Calculated properties

cadmium mercury zinc sulfide (Cd2Hg2ZnS5) (R3m), -1.5% biaxial strain in the (0001) plane by hybrid DFT (HSE06) -> mean atomic volume 24.1 A^3/atom
B4Al2PSb5 (P3m1) by DFT (LDA) -> mean atomic volume 19.5 A^3/atom
NaCl-type InP, -1% biaxial strain in the (110) plane by vdW-DF-C09 (remark: without LO-TO splitting) -> highest phonon wavenumber at q = 0 (without LO–TO splitting) 194 cm⁻¹; vs experimental value: unstrained InP (zinc blende (B3), F-43m): highest zone-centre phonon 306.9 cm⁻¹ (confocal micro-Raman)
Cd4 Se2 Sn1 Te3 (R3m) by DFT-PBEsol -> formation energy -0.35 eV/atom
normal spinel Zn2SnO4, on the lattice of Zn2PbO4 by AM05 (remark: without LO-TO splitting) -> highest phonon wavenumber at q = 0 (without LO–TO splitting) 612 cm⁻¹; vs experimental value: unstrained Zn2SnO4 (inverse spinel, Fd-3m): highest zone-centre phonon 667 cm⁻¹ (ceramic, 300 K, Raman spectroscopy)
Pb4 S1 Se2 Te1 (R3m), +1.5% biaxial strain in the (11-20) plane by vdW-DF-C09 -> calculated VBM–CBM gap 0.43 eV
Cd1 K2 Se4 Si1 (I-42m) by DFT (r2SCAN) -> formation energy -1.04 eV/atom
intermetallic CdZrZn2 (P4/mmm) by hybrid DFT (HSE06) -> mean atomic volume 18.3 A^3/atom
intermetallic Mg4AgAl (I422) by SCAN -> formation energy -0.12 eV/atom
Ge1 O8 Se2 Tl2 (R-3m) by DFT (r2SCAN) (remark: without LO-TO splitting) -> highest phonon wavenumber at q = 0 (without LO–TO splitting) 916 cm⁻¹
magnesium vanadium iodide (MgV2I6) (C2/m) by HSE06+D3(BJ) -> formation energy -1.43 eV/atom
TiIr5P (P4/mmm) by DFT (r2SCAN) -> lowest optical phonon frequency at Γ (imaginary shown as negative) 104.9 cm⁻¹
Mg4AuTl (I422) by DFT-PBEsol -> density of states N(E) averaged over approximately E_F ± 0.2 eV 0.345 states/eV per atom
yttrium aluminum silicide (Y2AlSi3) (Imm2) by HISS -> density of states N(E) averaged over approximately E_F ± 0.2 eV 0.349 states/eV per atom
potassium sodium lithium selenide (K2NaLiSe2) (P-4m2) by DFT-PBEsol -> density ρ 2.796 g/cm^3, average nearest-neighbor distance 2.960 Å, a-axis lattice constant 4.601 Å, lattice parameter c 7.464 Å, average distance from the K site to its 9 nearest neighbors 3.419 Å
rubidium gallium telluride (RbGaTe2) (I4/mcm) by r²SCANh -> mean atomic volume 34.6 A^3/atom
Rh2GaB2 (I4/mmm) by DFT-PBEsol -> lowest optical phonon frequency at Γ (imaginary shown as negative) 170.4 cm⁻¹
BaSrZnAsSb (Pm) by DFT (LDA) -> mean atomic volume 30.8 A^3/atom
Zr2VCr (R-3m) by hybrid DFT (HSE06) -> calculated VBM–CBM gap 0.00 eV
CdO (I4/m), +3.6% uniaxial strain along [100] by DFT-PBEsol (remark: without LO-TO splitting) -> highest phonon wavenumber at q = 0 (without LO–TO splitting) 538 cm⁻¹; vs experimental value: unstrained CdO (rocksalt, Fm-3m): highest zone-centre phonon 262 cm⁻¹ (infrared measurements)
silver cadmium gallium telluride (AgCd2GaTe4) (I-42m) by DFT-PBEsol -> K_0 45 GPa
AlB2-type MnB2 (P6/mmm) by PBEsol+SOC -> net magnetization 0.00 μ_B/atom; vs experimental value: saturation moment per atom 0.0833 μB (AlB2 type, bulk magnetic measurements)
lanthanum tungsten nitride (LaWN2) (P4/mmm) by DFT-PBEsol (remark: without LO-TO splitting) -> highest phonon wavenumber at q = 0 (without LO–TO splitting) 609 cm⁻¹
cesium lanthanum selenide (CsLaSe2) (P-3m1) by SCAN -> hole effective mass (harmonic mean over directions) 0.705 m0
Sc2RuCo3 (R-3m) by hybrid DFT (HSE06) -> density of states N(E) averaged over approximately E_F ± 0.2 eV 0.355 states/eV per atom, degree of spin polarisation around E_F -14.35 %, largest local magnetic moment (spin contribution) 2.067 μ_B
barium zirconium lead oxide (BaZrPb2O6) (P4mm) by hybrid DFT (HSE06) -> lowest optical phonon frequency at Γ (imaginary shown as negative) -99.39 cm⁻¹
KNaMg2P2 (P4mm) by DFT-PBEsol -> mean atomic volume 23.0 A^3/atom
CsRb3Te2 (P-4m2) by DFT-PBEsol (remark: without LO-TO splitting) -> highest phonon wavenumber at q = 0 (without LO–TO splitting) 85 cm⁻¹
silver uranium oxide (Ag2UO4) (I4/mmm) by DFT (r2SCAN) (remark: doubtful: two programs disagree under PBEsol; without LO-TO splitting) -> highest phonon wavenumber at q = 0 (without LO–TO splitting) 719 cm⁻¹
intermetallic LaZn4 (I4/mmm), on the lattice of LaAu4 by r²SCAN+D4+SOC -> density of states N(E) averaged over approximately E_F ± 0.2 eV 0.324 states/eV per atom
F1 La1 S1 (P-6m2) by DFT (r2SCAN) -> total energy with respect to the P4/nmm structure 69.27 meV per atom
Cd7 S3 Te4 (Imm2) by MACE-MPA-0 (machine-learned potential) (remark: without LO-TO splitting) -> highest phonon wavenumber at q = 0 (without LO–TO splitting) 253 cm⁻¹